Simulation summary

Formula, Space group, Case, Functional, Remark, Result, measured
Ge1 O8 Si1 Sn2, "Pm, no. 6", -, SCAN, doubtful: it includes the strain energy of another functional's geometry, energy of formation -2.07 eV per atom, -
disilver selenide, "P2₁/c, no. 14", -, DFT-r2SCAN, -, volume 21.3 Å³ per atom, "Ag2Se (P212121): volume = 19.86 Å³/atom (290 K, diffraction)"
C1 N1 Nb1 Zr1, "R3m, no. 160", -, MACE-MPA-0 (machine-learned potential), -, volume 11.8 Å³ per atom, -
Cs3MnF5, P4/mbm, -, PBE+U, -, energy of formation -2.85 eV per atom, -
O5 Sb1 Ta1, "I4mm, no. 107", external pressure of 12 GPa, PBE0@PBE, -, computed smallest direct gap 4.512 eV, -
NaSb, P63/mmc, started as wurtzite, DFT (LDA), doubtful, mean Fermi velocity 3.447 10⁵ m/s, -
zinc silicon nitride, "P3m1, no. 156", "uniaxially strained by +2% along [0001], zero transverse strain", DFT (LDA), -, "hole mass (harmonic mean over directions) 0.700 m_e; energy relative to the unstrained cell 5.403 meV/atom; uniaxial stress, positive in tension 8.319 GPa", -
Be1 P2 Sc2 Se1, "P-6m2, no. 187", -, PET-OMat-S (machine-learned potential), -, lowest optical phonon at the zone centre (negative if imaginary) 58.13 cm⁻¹, -
rhombohedral gallium(III) fluoride, -, -, PET-MAD-S 1.6+D3(BJ) (machine-learned potential), -, volume 11.2 Å³ per atom, "volume = 11.77 Å³/atom (293 K, diffraction)"
InGaAl2P4, Pm, -, DFT-r2SCAN, -, hole mass (harmonic mean over directions) 0.400 m_e, -
magnesium dicarbide, "I4/mmm, no. 139", -, DFT-PBE, -, density 2.146 g/cm³; mean distance to the nearest neighbour 1.568 Å; lattice constant a 3.646 Å; lattice constant c 5.627 Å; mean distance from the Mg site to its 10 nearest neighbours 2.560 Å, "c = 5.03 Å (CaC2 type); MgC2 (tetragonal, ThC2 type): density = 2.07 g/cm³ (X-ray)"
V3Sb2, R-3m, -2% biaxial strain in the (0001) plane, DFT-r2SCAN, -, lattice constant a 5.381 Å; lattice constant c 20.67 Å; density 7.619 g/cm³; mean distance to the nearest neighbour 2.631 Å; shortest distance from V to its first shell of neighbours 2.572 Å; longest distance from V to its first shell of neighbours 2.826 Å, "unstrained V3Sb2 (Fe3Sn2 type, R-3m): density = 7.27 g/cm³ (X-ray density, X-ray diffraction); unstrained V3Sb2 (R-3m): a = 5.554, c = 20.337 Å (295 K, powder XRD)"
GaAsP2S6, R3, on the lattice of GaAsP2Se6, vdW-DF-cx, -, computed band gap 0.91 eV, -
Hg7 S5 Se2, "I-4m2, no. 119", -, DFT-PBEsol, -, volume 26.4 Å³ per atom, -
fluorite zirconium(IV) oxide, -, -, DFT-PBE, -, computed band gap 3.43 eV, band gap = 5.7 eV (cubic)
Bi1 Ge1 Sb1 Te4, "R3m, no. 160", -, DFT-r2SCAN, doubtful: it includes the strain energy of another functional's geometry, energy of formation -0.12 eV per atom, -